Calculated properties

crystal, space group, measured, theory, volume [Å³/atom]
Rb2SrMgH6, Fm-3m, -, r2SCAN, 17.2
C13H14BrNO4, C2, -, r²SCAN+rVV10, 9.9
BaAmVO4, I4mm, -, r²SCAN+U, 13.9
CoPdZn2, P4/mmm, -, r2SCAN, 13.2
Sc5ZrZn6, Cmmm, -, r2SCAN, 18.5
Sc8CuSe3, Pm, -, r2SCAN, 20.6
VRhP, P-62m, -, r2SCAN, 13.3
LaIr2Sn2, P4/nmm, -, r2SCAN, 21.9
Cm2Ti2O5S2, I4/mmm, -, r2SCAN, 15.4
Mg3Cr3O8, R-3m, -, r²SCAN+U, 10.3
C24H30N2O6, P1, -, r²SCAN+rVV10, 8.8
La3Pd7P4, C2/m, -, r2SCAN, 18.6
Ca5Al9, R-3m, -, r2SCAN, 22.5
Rb2YTe3O12, R-3m, -, r2SCAN, 16.0
K5CuAs2, R-3m, K5CuAs2 (P63/mmc): volume = 29.38 Å³/atom (diffraction), r²SCAN+rVV10, 30.1
Ra2PdAmO6, Fm-3m, -, r2SCAN, 15.1